DFT results

HSE06@PBE run on BiSbSeTe2 [R3m], two-dimensional crystal, number of layers: 2 (remark: doubtful) finished: ionization potential = 5.1 eV
PBE+D4 run on (11-20) KNaI2 surface [R-3m], slab thickness = 4.7 Å finished: ionization potential = 5.6 eV
SevenNet-0 (machine-learned potential) run on Cs4Ga3BSe12 [P1] finished: transverse speed of sound in a polycrystal = 0.745 km/s, elastic Debye temperature = 77.07 K
DFT-LDA run on indium(II) telluride, neutral In vacancy (V(In)) in a sheet, supercell size: 36 atoms (remark: doubtful) finished: work function = 5.5 eV
DFT (PBEsol) run on Mn3Ir [P63/mmc] finished: volume = 11 Å³ per atom
r²SCAN+rVV10 run on GeIn2Te4 [R-3m], two-dimensional crystal, number of layers: 2 (remark: doubtful) finished: cleavage energy = 0.3 J/m²
r2SCAN meta-GGA run on (111) Cu3Au-type PtCu3 surface, slab thickness = 8.6 Å finished: surface energy = 1.6 J/m²
DFT (PBEsol) run on Al3P2As [P3m1] finished: lattice constant a = 3.920 Å, lattice constant c = 9.605 Å, density = 2.829 g/cm³, mean distance to the nearest neighbour = 2.384 Å, shortest distance between two atoms = 2.371 Å
r2SCAN meta-GGA run on CaGa2 [P63/mmc] finished: density of states within about 0.2 eV of the Fermi level = 0.100 states/eV per atom
DFT (PBEsol) run on MnCo3 [Pm-3m] finished: density of states within about 0.4 eV of the Fermi level = 1.428 states/eV per atom, spin polarisation near the Fermi level = 36.36 %, shear modulus (Hill average) = 167.9 GPa, Young's modulus (Hill average) = 387.9 GPa, largest spin moment on one atom = 2.076 μB, energy of mixing from Mn and Co in the Fm-3m structure = -1.803 meV/atom [experimental value: Co0.75Mn0.25 (alloy, Fm-3m): ordered moment = 0.6 μB (for Co, average moment)]
DFT (PBE) run on ScNbSi2 [Pmc21] finished: density of states within about 0.2 eV of the Fermi level = 0.267 states/eV per atom
DFT (PBEsol) run on (001) Ruddlesden-Popper barium orthoplumbate surface [I4/mmm], slab thickness = 13.3 Å finished: ionization potential = 4.1 eV